First-principles data

Q: What does vdW-DF3-opt2 give for antiferroelectric KCN?
A: The formation energy from the elements is -0.3 eV/atom.
In experiments on KCN (Fm-3m), the formation enthalpy is -112.5 kJ/mol, or -0.3887 eV/atom (298 K).

Task: estimate the PET-MAD, harmonic, on a structure that the potential relaxed and DFT didn't result for tetragonal BiOBr (space group P4/nmm) (remark: without LO-TO splitting).
Answer: highest phonon wavenumber at q = 0 (without LO–TO splitting) 449 cm^-1

Task: estimate the vdW-DF3-opt2 result for Cs2SnP2Se6 (space group P21/c).
Answer: average volume per atom 32 Å3/atom
As measured, it has a volume of 32.97 Å³/atom (293 K, diffraction).

Q: What does r²SCAN with its own U and V give for neodymium orthoferrite (NdFeO3) (DFT+U geometry obtained with the r2SCAN functional) (remark: 4f moments left out)?
A: The Fe spin magnetic moment ms is 4.01 Bohr magnetons.
Measurements on NdFeO3 (Pnma) find an ordered moment of 4.57 μB (orthorhombic perovskite, powder, for Fe, neutron diffraction).

Q: What does vdW-DF3-opt2 give for Cs2AgBiBr6 (space group Fm-3m)?
A: The average volume per atom is 36 Å3/atom.

Q: What does DFT-r2SCAN give for C15 ZrFe2?
A: The average volume per atom is 15 Å3/atom.
As measured, ZrFe2 (Fd-3m) has a volume of 14.83 Å³/atom (diffraction).

Task: estimate the revPBE result for 211 MAX phase Cr2AlC.
Answer: Cr spin magnetic moment ms 0.70 Bohr magnetons and C spin magnetic moment ms 0.03 Bohr magnetons

Q: What does BLYP give for CrB-type ZrPt?
A: The formation energy from the elements is -1.2 eV/atom.
Measurements on it find a formation enthalpy of -190 kJ/mol, or -0.99 eV/atom.

Q: What does r²SCAN+D3 give for TmFeO3 (space group Pnma)?
A: The lattice parameter along the a axis is 5.550 angstrom, the lattice constant b is 7.518 angstrom and the unit-cell edge length c is 5.175 angstrom.
In the lab, it shows a = 5.576, b = 7.584, c = 5.251 Å (diffraction, on the paper's own axes).

Q: What does DFT-PBEsol give for AuCl3 (space group P21/c)?
A: The formation energy from the elements is -0.3 eV/atom.
In experiments on it, the formation enthalpy is -28.1 kcal/mol (298 K).

Q: What does HSE06, corrected for spin-orbit coupling give for Pt2Al3 (space group P-3m1)?
A: The formation energy from the elements is -1.1 eV/atom.
In experiments on it, the formation enthalpy is -0.9846 eV/atom (quoted from the de Boer and Pretorius compilations).

Task: estimate the HSEsol result for Cu4O3 (space group I41/amd).
Answer: calculated E_gap 2.5 eV
As measured, Cu4O3 (I41/amd) has a band gap of 1.5 eV (film, optical absorption).